{"compound": "TiCrC2", "space_group": "R-3m, rhombohedral", "method": "GGA-PBE", "remark": "doubtful", "unit-cell edge length a [Å]": 2.958, "lattice constant c [Å]": 14.56, "density [g cm⁻³]": 5.593, "average nearest-neighbor distance [Å]": 2.078, "min. internuclear distance [Å]": 2.059}
{"compound": "MnPtSb", "space_group": "P4_2/mmc, tetragonal", "system": "copper substitutional on manganese (Cu(Mn)), 12.5% Cu-doped", "method": "GGA-PBEsol", "unit-cell edge length a [Å]": 4.243, "lattice constant c [Å]": 6.569, "average distance from the dopant site to its 10 nearest neighbors [Å]": 2.923, "relative change in mean atomic volume [%]": -0.650}
{"compound": "PtNi3Al4", "space_group": "C2/m, monoclinic", "system": "zinc substitutional on platinum (Zn(Pt)), 1 out of 4", "method": "GGA-PBEsol", "unit-cell edge length a [Å]": 5.875, "b-axis length [Å]": 11.61, "lattice constant c [Å]": 2.903, "average distance from the dopant site to its 14 nearest neighbors [Å]": 2.730, "relative change in mean atomic volume [%]": -0.134}
{"compound": "GaAl3B2P6", "space_group": "Cm, monoclinic", "system": "tin substitutional on aluminum (Sn(Al)) (site 2 of 3), 1 out of 9", "method": "GGA-PBE", "unit-cell edge length a [Å]": 13.71, "b-axis length [Å]": 3.657, "lattice constant c [Å]": 8.775, "average distance from the dopant site to its 4 nearest neighbors [Å]": 2.482, "relative change in mean atomic volume [%]": 1.325}
{"compound": "MoAl5", "space_group": "R-3c", "system": "Nb substituting for Mo, 1 in 8", "method": "GGA-PBE", "unit-cell edge length a [Å]": 4.961, "lattice constant c [Å]": 26.36, "average distance from the dopant site to its 12 nearest neighbors [Å]": 2.816, "relative change in mean atomic volume [%]": 0.620}
{"compound": "Sn2GeSi3N8", "space_group": "Pm", "method": "GGA-PBEsol", "unit-cell edge length a [Å]": 7.921, "b-axis length [Å]": 3.099, "lattice constant c [Å]": 7.982, "density [g cm⁻³]": 4.825, "average nearest-neighbor distance [Å]": 1.801, "conventional unit cell angle β [degrees]": 117.2}
{"compound": "cubic perovskite CsCdF3", "space_group": "Pm-3m", "system": "Ba substituting for Cs, 1 in 8", "method": "GGA-PBE", "unit-cell edge length a [Å]": 4.573, "average distance from the dopant site to its 12 nearest neighbors [Å]": 3.002, "relative change in mean atomic volume [%]": 0.916}
{"compound": "orthorhombic palladium monogermanide", "method": "GGA-PBEsol", "unit-cell edge length a [Å]": 5.775, "b-axis length [Å]": 3.521, "lattice constant c [Å]": 6.231, "density [g cm⁻³]": 9.387, "average nearest-neighbor distance [Å]": 2.489, "min. internuclear distance [Å]": 2.489, "expt.": "a = 5.782, b = 3.481, c = 6.259 Å (diffraction, on the paper's own axes)"}